| compound | symmetry | functional | net magnetic moment μ [Bohr magnetons per atom] | experiment |
|---|---|---|---|---|
| rhombohedral Cu12K3RbSe8 | R-3m | r²SCAN | 0.0 | - |
| orthorhombic CoFe2Ge | Cmcm | r²SCAN | 1.8 | CoFe2Ge (F-43m): saturation moment per atom = 1.25 μB (polycrystal, 5 K, SQUID magnetometry at 5 T) |